cubic intermetallic TaNb in Pm3̄m, no. 221
functional: PET-MAD-S 1.6 (machine-learned potential)
volume: 18.2 Å3/atom

monoclinic WTeS in Cm, no. 8
functional: rev-vdW-DF2
volume: 22.1 Å3/atom

baddeleyite-type TiO₂ in P2₁/c, no. 14
functional: SevenNet-l3i5 (machine-learned potential)
volume: 9.9 Å3/atom
measured: volume = 8.68 Å³/atom (diffraction)

cubic BaSrNb₂O₆ (barium strontium niobium oxide) in Fm3̄m, no. 225
functional: GGA-PBEsol
volume: 13.2 Å3/atom